DFT results

## CaO2Sn [P4mm]
PET-OMat-S (machine-learned potential) results
bulk modulus: 25 GPa

## PtSiTa [F-43m]
WC results
bulk modulus: 198 GPa

## HfSSe [P3m1]
DFT (LDA) results
bulk modulus: 39 GPa

## elemental rhodium [Fm-3m]
DFT (PBE) results
bulk modulus: 258 GPa
lab value: bulk modulus 264.78 GPa (298 K)

## MoNi [P4/mmm]
DFT (PBE) results
bulk modulus: 236 GPa

## AgInTe2 [I-42d]
r2SCAN+D3(BJ) results
bulk modulus: 44 GPa
lab value: bulk modulus 34.01 GPa (powder)

## CuO2Sn [P4mm]
PBE+D3(BJ) results
bulk modulus: 38 GPa

## ordered Si0.5Ge0.5 [P6_3/mmc]
PET-OMat-S (machine-learned potential) results
bulk modulus: 59 GPa